Simulation summary

Y(BH₄)₃ in Fm-3c, Hf dopant on an Y site (Hf(Y)), reservoirs: phases into which the host would decompose by r2SCAN with HSE06 band edges → formation energy at the VBM for charge state +1 -0.84 eV, formation energy at the VBM for charge state 0 3.85 eV, formation energy at the VBM for charge state -1 10.06 eV
Co₁₃Ir₂(212) surface in P-1, terminated by Co₁₃Ir₂ over Co₁₃Ir₂ by DFT-r2SCAN → surface formation energy 2.28 J m-2
ScCrC₂(10-12) surface in P6₃/mmc, terminated by C over Cr by DFT-r2SCAN → half the trace of the surface stress tensor (tensile positive) 0.7 N/m
ZrP₂ in Pnma by DFT-r2SCAN → atomic volume 16.8 Å^3/atom [expt.: volume 16.69 Å³/atom (diffraction)]
LaPtGa(001) surface in Pnma, terminated by La over Pt by DFT-r2SCAN → displacement of surface lanthanum atoms away from the middle of the slab -0.08 Å
B4C in Cm, H on C's site, site 2a at 0.57 0 0.92 by DD-RSH-CAM → zero-phonon line (ZPL) for electron capture at q = 0 2.89 eV, Franck–Condon relaxation energy on electron trapping by the 0 charge state 0.60 eV, average phonon energy for electron capture in charge state 0 86 meV, S (Huang–Rhys, lower bound) for e⁻ capture at q = 0 7.0, classical energy barrier to non-radiative electron capture by the defect in charge state 0 2.18 eV, emission peak energy for radiative electron capture in charge state 0 2.29 eV
Ba₅Pt₂O₉ in P321, missing Pt atom (v(Pt)), 2d (1/3, 2/3, z) with z = 0.9, growth limit where the defect's ΔHf is lowest by r2SCAN with HSE06 band edges → defect formation energy E^f for a mid-gap Fermi level 0.95 eV
rutile TiO₂, Mg-Al pair (Mg(Ti)–Al(Ti)) by DFT-r2SCAN (remark: sensitive to the host's soft mode) → metastable (0/−) charge transition level above the VBM -0.03 eV, metastable (−/2−) charge transition level above the VBM -0.34 eV, metastable (2−/3−) charge transition level above the VBM -0.26 eV
ordered Hf₀.₅Zr₀.₅O₂ in P2₁, Sb dopant on a Zr site (Sb(Zr)), at the allowed chemical potentials that minimize its formation energy by r2SCAN with HSE06 band edges → formation energy at the VBM for charge state +1 -2.16 eV, formation energy at the VBM for charge state 0 1.24 eV, formation energy at the VBM for charge state -1 4.13 eV
stannite Cu₂ZnSiS₄, N dopant on a S site (N(S)) by r2SCAN with HSE06 band edges → (0/−) charge transition level above the VBM 0.91 eV, (0/−) charge transition level below the CBM 1.64 eV
Ni₄Ir₃(103) surface in I4/mmm, terminated by a half-occupied layer of Ir over Ir and Ni by DFT-r2SCAN → displacement of surface iridium atoms away from the middle of the slab -0.13 Å
CaF2 in Fm-3m, vacancy of Ca next to interstitial H by DFT-HSE06 → Eb (EF = Ev + Eg/2, positive if bound) 2.17 eV